Calculated properties

crystal, space group, theory, heat of formation [eV per atom], expt.
Cr5Ge3, "I4/mcm, tetragonal", DFT (r2SCAN), -0.01, -
SrRuF6, P-1, DFT (r2SCAN), -2.87, -
Ba5Y8Mn4O21, "I4/m, tetragonal", r²SCAN+U, -3.28, -
Ba2InO3Br, "P4/nmm, tetragonal", DFT (r2SCAN), -2.49, -
Rb3NaMo2O8, "P-3m1, trigonal", DFT (r2SCAN), -2.27, -
NH4GaF4, "I4/mcm, tetragonal", r²SCAN+rVV10, -1.77, -
ordered Hf0.5Ti0.5O2, "I41md, tetragonal", DFT (r2SCAN), -3.51, "HfTiO4 (orthorhombic alpha-PbO2 type, disordered, Pbcn): formation enthalpy -2034 kJ/mol (powder, 298 K, oxide-melt solution calorimetry with tabulated oxide enthalpies)"
BaSnV2O8, "C2/m, monoclinic", DFT (r2SCAN), -2.61, -
Cu2InBSe4, "I-4, tetragonal", DFT (r2SCAN), -0.34, -
Cu2MgSnTe4, "P-42m, tetragonal", r²SCAN+rVV10, -0.35, -
RuC4O4F6, "P-1, triclinic", r²SCAN+rVV10, -1.44, -
melilite-type Ca2CoSi2O7, -, r²SCAN+U, -3.00, -
MgIn2S4, Fd-3m, DFT (r2SCAN), -1.05, -
γ-LiBO2, -, DFT (r2SCAN), -2.56, "LiBO2 (P21/c): formation enthalpy -1032.2 kJ/mol, or -2.6745 eV/atom (298.15 K)"
SrEr2O4, "Pnma, orthorhombic", DFT (r2SCAN), -3.71, -
KSrPuF6, "P-31c, trigonal", DFT (r2SCAN), -3.79, -
weissbergite (TlSbS2), P-1, r²SCAN+rVV10, -0.42, -
CsSb(PO4)2, "P-3, trigonal", DFT (r2SCAN), -2.19, -
HgCd2Te3, "Cmc21, orthorhombic", r²SCAN+rVV10, -0.39, -
Ba4P2O, "Cmce, orthorhombic", r²SCAN+rVV10, -1.72, -
cubic BaBiO3, "Fm-3m, cubic", DFT (r2SCAN), -1.97, -
NiAs-type BeTe, "P63/mmc, hexagonal", DFT (r2SCAN), 0.10, -
Na3Mn2SbO6, C2/m, r²SCAN+U, -1.97, -
AlOCl, "Pmmn, orthorhombic", r²SCAN+rVV10, -2.69, "formation enthalpy -794.8 kJ/mol (powder, 298 K, solution calorimetry)"
SrSc2O4, Cmcm, DFT (r2SCAN), -3.62, -
CsHoCoSe3, "Cmcm, orthorhombic", r²SCAN+rVV10, -1.48, -
double perovskite Cs2NaFeCl6, -, r²SCAN+U+rVV10, -1.85, -
In2TeSe4, "I4/m, tetragonal", r²SCAN+rVV10, -0.49, -
BaNb2O6, "Pmma, orthorhombic", DFT (r2SCAN), -3.08, -
KBaFeO3, "Cmce, orthorhombic", r²SCAN+U, -2.19, -
Ba3FeUS6, "R-3c, rhombohedral", r²SCAN+rVV10, -2.00, -
BaAg2SiS4, I222, DFT (r2SCAN), -1.07, -